First-principles data

According to GGA-PBE, cubic Ni2AgSi (space group Fm-3m, #225) (remark: doubtful: it includes the strain energy of another functional's geometry) has a formation energy per atom of -0.05 eV per atom.
Experimentally, unstrained CdSe (zincblende, F-43m) has a band gap of 1.7 eV (300 K). At the GGA-PBEsol level, zinc-blende CdSe (space group F-43m, #216) (+1.6% biaxial strain in the (001) plane, other dimensions held) shows a theoretical smallest direct gap of 0.353 eV.
In experiments on SrPd2 (Fd-3m), the volume is 19.77 Å³/atom (diffraction). According to r2SCAN+SOC, cubic Laves phase SrPd2 (space group Fd-3m) has an atomic volume of 20.2 Å^3/atom.
At the r2SCAN meta-GGA level, tetragonal TiIrAl2 (space group I-4m2, #119) shows a product of resistivity and electron mean free path in the ab plane of 24.12 10⁻¹⁶ Ω m² and a ρ_0λ along c of 7.090 10⁻¹⁶ Ω m².